## CdZnSSe [Pmm2]
Stillinger-Weber (force field) results
atomic volume: 23.7 Å³ per atom

## ordered K0.5Na1.5Ga3 [No. 107], biaxially strained by +1.5% in the (001) plane
DFT-LDA results
remark: doubtful
energy difference ΔE with respect to the unstrained lattice: 3.238 meV per atom

## anatase-type SnO2 [I41/amd]
GGA-PBE results
atomic volume: 14.2 Å³ per atom
observed: SnO2 (P42/mnm): volume 11.92 Å³/atom (diffraction)

## ordered PbS0.25Se0.75 [No. 25]
rev-vdW-DF2 results
formation enthalpy: -0.54 eV/atom

## WTiO4 [No. 119], biaxially strained by -1% in the (001) plane
GGA-PBE results
lattice strain perpendicular to the (001) planes: 0.483 %

## tungsten(IV) selenide, two-dimensional crystal, -1% equibiaxial in-plane strain
GGA-PBE results
mean nearest-neighbour distance: 2.542 angstrom
geometric thickness (center to center of the outermost atoms): 3.386 angstrom
minimum first-shell distance around Se: 2.542 angstrom
distance from Se to its farthest first-shell neighbor: 2.542 angstrom

## Hg6SSe5 [R3], on the lattice of Cd6SSe5
r²SCAN results
compression modulus: 54 GPa

## ordered AlP0.8Sb0.2 [No. 82]
MACE-MPA-0 (machine-learned potential) results
Voigt–Reuss–Hill shear modulus: 42.07 GPa
polycrystalline Young's modulus (Hill): 108.8 GPa
C11: 134.4 GPa
C12: 59.36 GPa
C13: 69.56 GPa
C33: 123.9 GPa

## Ba2TiSnO6 [No. 123]
r²SCAN results
remark: doubtful
direction-averaged hole mass mh (harmonic mean): 1.451 mₑ

## HfTiMo2Si4 [No. 6]
PET-OMat-S (machine-learned potential) results
formation enthalpy: -0.50 eV/atom

## HfWO5 [Pmn21], -1% biaxial strain in the (010) plane
GGA-PBE results
remark: doubtful
direction-averaged hole mass mh (harmonic mean): 2.317 mₑ

## B1 strontium monoselenide, +3% (001) biaxial strain, out-of-plane dimension fixed
GLLB-SC results
remark: doubtful
electron band mass: 0.43 mₑ

## ordered In0.2Sc0.8N [No. 87]
WC results
electron band mass: 0.56 mₑ

## wurtzite magnesium telluride
HSE results
calculated minimum vertical band gap: 3.278 eV
observed: band gap 3.49 eV (β, wurtzite, direct)

## Sr3MgCoO6 [No. 167], spins antiparallel between neighbouring (0001) planes
PBE+U results
magnetization M: 0.00 μB per atom

## TiB [Pnma]
GGA-PBEsol results
atomic volume: 10.4 Å³ per atom
observed: volume 10.67 Å³/atom (diffraction)

## Ba2MnMoO6 [No. 225], biaxially strained by +1.5% in the (001) plane
MACE-MPA-0+D3(BJ) (machine-learned potential) results
energy difference ΔE with respect to the unstrained lattice: 3.236 meV per atom
average in-plane normal stress (+ tensile, − compressive): 2.422 GPa

## LiBGeO4 [No. 82], +4.5% [110]/[001] shear strain
GGA-PBE results
energy difference ΔE with respect to the unstrained lattice: 4.855 meV per atom
shearing stress: 3.332 GPa

## Hf5Si4N [No. 166]
revTPSS results
remark: doubtful: it includes the strain energy of another functional's geometry
formation enthalpy: -0.72 eV/atom

## HfSTe [P63mc]
r²SCAN results
remark: doubtful: the gap is so narrow that the bands may be crossed or inverted
calculated minimum vertical band gap: 0.658 eV

## Ba2Sr2Sn3Si5 [Cm], -1% biaxial strain in the (001) plane
r²SCAN results
distance from Ba to its farthest first-shell neighbor: 3.436 angstrom
lattice strain perpendicular to the (001) planes: 0.352 %

## ReSTe [No. 187]
PBE+D3(BJ) results
electronic DOS in a window of about ±0.2 eV centered on the Fermi energy: 0.827 states/eV per atom
electron spin polarization in an energy window around EF: 4.32 %
maximum site-projected spin moment: 0.227 μ_B

## ZnSbCoO4 [No. 95]
PBE+U results
atomic volume: 12.6 Å³ per atom

## IrWO5 [Amm2], +0.8% biaxial strain in the (001) plane
GGA-PBE results
electronic DOS in a window of about ±0.2 eV centered on the Fermi energy: 0.278 states/eV per atom
maximum site-projected spin moment: 0.000 μ_B
energy difference ΔE with respect to the unstrained lattice: 2.607 meV per atom
average in-plane normal stress (+ tensile, − compressive): 4.243 GPa